Simulation summary

rhombohedral Sn$_{3}$PtS$_{7}$Se (R3m) by DFT-PBEsol => lattice parameter along the a axis 7.387 Å, c-axis lattice parameter 17.53 Å, ρ 5.138 g/cm3, average distance from each atom to its closest neighbor 2.473 Å, distance from platinum to the closest atom in its first coordination shell 2.383 Å, longest Pt bond length in the first coordination shell 2.388 Å
Sr2TiCrTe6 (P-3m1) by MACE-MPA-0 (machine-learned potential) => V/N 31.1 Å³ per atom
trigonal Al$_{2}$Cu (P-3m1), +2% biaxial (0001) strain at constant perpendicular cell length by PET-OMat-S (machine-learned potential) (remark: without LO-TO splitting) => highest Γ-point phonon frequency 325 1/cm
Rb2KVF6 (Fm-3m) by DFT-PBEsol => V/N 17.3 Å³ per atom [experiment: volume 17.36 Å³/atom (diffraction)]
hexagonal BaTl$_{2}$ (P6/mmm) by DFT-PBEsol (remark: doubtful: it relaxed to a cell whose proportions differ from the given one's by over 8%) => DOS within ~0.2 eV of E$_{F}$ 0.781 states/eV per atom, average v$_{F}$ 5.669 10⁵ m/s
orthorhombic Ni$_{2}$CuSn (Amm2), at 6 gigapascals by DFT-PBE => longest Cu bond length in the first coordination shell 2.822 Å, relative volume change -3.670 %
MgCu2-type SrAl$_{2}$ (Fd-3m) by DFT-PBEsol => DOS within ~0.2 eV of E$_{F}$ 0.488 states/eV per atom, Hill shear modulus 39.84 GPa, Hill Young's modulus E$_{H}$ 95.08 GPa, c$_{11}$ 101.5 GPa, c$_{12}$ 26.77 GPa, c$_{44}$ 41.59 GPa
trigonal NaLiSO (P3m1), at 10 gigapascals by DFT-PBE => lattice parameter along the a axis 3.757 Å, c-axis lattice parameter 8.946 Å, ρ 2.369 g/cm3, average distance from each atom to its closest neighbor 1.933 Å, distance from sodium to the closest atom in its first coordination shell 2.193 Å, longest Na bond length in the first coordination shell 2.625 Å
CaTiO3 (P4mm) by r2SCAN+SOC => effective mass of electrons 0.67 m_e
trigonal ordered MgS$_{0.5}$Te$_{0.5}$ (P3m1) by HSE06+D3(BJ) => calculated bandgap 2.38 eV
rhombohedral WRu$_{3}$ (R-3m) by DFT-PBEsol => enthalpy of formation 0.42 eV/atom
tetragonal NaLaSn$_{2}$O$_{6}$ (I-42m) by DFT-PBE (remark: doubtful: it includes the strain energy of another functional's geometry) => enthalpy of formation -2.05 eV/atom
tetragonal ordered PdGe$_{0.5}$Si$_{0.5}$ (P4/mmm), at 8 gigapascals by DFT-PBE => DOS within ~0.2 eV of E$_{F}$ 0.419 states/eV per atom
trigonal TiSn$_{3}$S$_{7}$Se (P3m1), uniaxial strain ε = -2.4% along [1-100] by LAK => calculated bandgap 0.31 eV
triclinic Sn$_{2}$Si$_{7}$C (P1), +2.4% isotropic strain within the (001) plane by DFT-r2SCAN => elastic strain energy 12.49 meV/atom, average of the two in-plane principal stresses (tension taken as positive) 4.078 GPa
PtTe2 (P-3m1), +1% uniaxial strain along [0001] by r2SCAN+D3(BJ) => lattice parameter along the a axis 4.035 Å, c-axis lattice parameter 5.296 Å, ρ 10.01 g/cm3, average distance from each atom to its closest neighbor 2.699 Å, distance from platinum to the closest atom in its first coordination shell 2.699 Å, longest Pt bond length in the first coordination shell 2.699 Å [experiment: unstrained PtTe2 (CdI2 type, P-3m1): a = 4.01, c = 5.201 Å; unstrained PtTe2 (moncheite, P-3m1): density 10.16 g/cm³]